1. Ca2LaNi (space group P4mm): PET-OMat-S (machine-learned potential) G_VRH 12.15 GPa, isotropic Young's modulus in the Voigt–Reuss–Hill (VRH) scheme 31.91 GPa, elastic constant C11 65.60 GPa, elastic constant C12 12.80 GPa, elastic constant C13 16.51 GPa, elastic constant C33 39.67 GPa
2. YSn (space group Cmcm): PBEsol near-Fermi-level density of states (DOS, window half-width ≈ 0.2 eV) 0.544 states/eV per atom, avg. Fermi velocity vF 4.678 10⁵ m/s
3. BaAuIn (space group P-6m2), in the unit cell of BaPdIn: PBEsol near-Fermi-level density of states (DOS, window half-width ≈ 0.2 eV) 0.632 states/eV per atom, avg. Fermi velocity vF 5.513 10⁵ m/s, Drude plasma energy ħω_p averaged over directions 4.713 eV, ab-plane unscreened plasma frequency 4.872 eV, intraband plasma frequency ωp (E ∥ c) 4.380 eV, bulk resistivity × MFP, directional mean 15.11 10⁻¹⁶ Ω m²
4. Cd7ZnTe8 (space group P3m1): r2SCAN electron effective mass m* 0.10 m0
5. BaCu2Ga (space group R-3m): SCAN near-Fermi-level density of states (DOS, window half-width ≈ 0.2 eV) 0.463 states/eV per atom, avg. Fermi velocity vF 6.170 10⁵ m/s
6. hcp lutetium: PBEsol lowest ω_opt(Γ) (< 0 if imaginary) 72.51 1/cm, basal-plane resistivity due to electron-phonon scattering at 300 K 52.79 μΩ cm, c-axis ρe-ph at 300 K 23.88 μΩ cm, total EPC strength λ 0.564, electronic mean free path ℓ at 300 K 2.753 nm [measured: resistivity = 76.6 μΩ cm (in the basal plane, 295 K, handbook value), resistivity = 34.7 μΩ cm (along c, 295 K, handbook value), electron–phonon coupling constant = 0.31]
7. Cr2Mn3Al (space group P4/mmm), (001) plane strained biaxially by +1.5%: LDA atomic volume 11 Å³/atom
8. Ba4SeTe3 (space group Cmmm): PBEsol heat of formation -1.9 eV atom⁻¹
9. Fe3Co2 (space group Fmmm): LDA (VWN) computed band gap 0.0 eV
10. AgSbS (space group C2/m): r2SCAN heat of formation -0.1 eV atom⁻¹
11. CaAg3Ga (space group I4mm): PBEsol (remark: without LO-TO splitting) highest Γ-point phonon frequency 213 1/cm
12. Pb3MgSe2Te2 (space group R3m): PET-MAD-S 1.6 (machine-learned potential) elastic constant C44 29.40 GPa, ν (Hill average) 0.294, polycrystalline longitudinal elastic wave velocity vl 3.107 km s⁻¹, transverse sound velocity vt of the polycrystalline aggregate 1.679 km s⁻¹, θD from the mean sound velocity 179.5 K
13. Pb5GeTe6 (space group C2/m): PBEsol (remark: doubtful) direction-averaged hole mass mh (harmonic mean) 0.096 m0
14. CaCdPH (space group P63mc): r2SCAN direction-averaged hole mass mh (harmonic mean) 0.650 m0
15. WO3 (tungsten trioxide) (space group Pm-3m): r2SCAN atomic volume 14 Å³/atom [measured: WO3 (P21/c): volume = 13.22 Å³/atom (diffraction)]
16. Y2IrSi (space group Amm2), +1% uniaxial strain along [001]: HSE06 near-Fermi-level density of states (DOS, window half-width ≈ 0.2 eV) 0.477 states/eV per atom, avg. Fermi velocity vF 3.833 10⁵ m/s, elastic strain energy 0.570 meV atom⁻¹, longitudinal stress in uniaxial tension (+) or compression (−) 0.808 GPa
17. tetradymite-type Bi2Te2Se, +1.5% [1-100] uniaxial strain: r2SCAN+D3(BJ)-ATM atomic volume 33 Å³/atom
18. Hf4RhCd (space group P4/mmm), in the unit cell of Hf4RhIn: r2SCAN basal-plane resistivity due to electron-phonon scattering at 300 K 25.91 μΩ cm, c-axis ρe-ph at 300 K 81.83 μΩ cm, total EPC strength λ 0.420, electronic mean free path ℓ at 300 K 5.212 nm
19. Ba2ScO3 (space group Immm), +1.5% [001] uniaxial strain: PBEsol computed band gap 0.0 eV
20. PtBr2ClI (space group C2/m): r2SCAN+D3(BJ) atomic volume 27 Å³/atom
21. AuZn3 (space group P63/mmc): r2SCAN resistivity ρ at 300 K 6 μΩ cm
22. TiWNi2Zn2 (space group P-3m1): PBEsol heat of formation -0.2 eV atom⁻¹
23. CaCO3 (calcium carbonate) (space group R32): HSE06 computed lowest direct bandgap 7.359 eV
24. BaAgAl2Si (space group Imm2), on the lattice of BaMgAl2Si: PBEsol near-Fermi-level density of states (DOS, window half-width ≈ 0.2 eV) 0.304 states/eV per atom
25. Zr2RuAl3 (space group R-3m): HISS computed band gap 0.0 eV
26. Ag3Tl3Te4Se2 (space group C2/m): PET-MAD-S 1.6 (machine-learned potential) bulk modulus K 46 GPa
27. AlSb (space group F-43m), +1.5% biaxial strain in the (110) plane: r2SCAN computed band gap 1.4 eV [measured: unstrained AlSb (F-43m): band gap = 1.58 eV (indirect)]
28. NiCu3 (space group I4/mmm): r2SCAN+rVV10 near-Fermi-level density of states (DOS, window half-width ≈ 0.2 eV) 0.434 states/eV per atom, avg. Fermi velocity vF 5.781 10⁵ m/s, Drude plasma energy ħω_p averaged over directions 6.322 eV, ab-plane unscreened plasma frequency 6.157 eV, intraband plasma frequency ωp (E ∥ c) 6.641 eV, bulk resistivity × MFP, directional mean 8.082 10⁻¹⁶ Ω m²
29. BaSrGa2Al2 (space group P4mm): rMS-RPBEl near-Fermi-level density of states (DOS, window half-width ≈ 0.4 eV) 0.322 states/eV per atom
30. SnSi2 (space group I41/amd), -1.5% biaxial strain in the (001) plane: GFN1-xTB (tight binding) atomic volume 25 Å³/atom
31. Li4OBr2 (space group I4/mmm): HSE06 computed band gap 6.0 eV
32. CdInGaSe2Te2 (space group C2), +1.2% uniaxial strain along [001]: MACE-MPA-0 (machine-learned potential) elastic strain energy 0.342 meV atom⁻¹, longitudinal stress in uniaxial tension (+) or compression (−) 0.283 GPa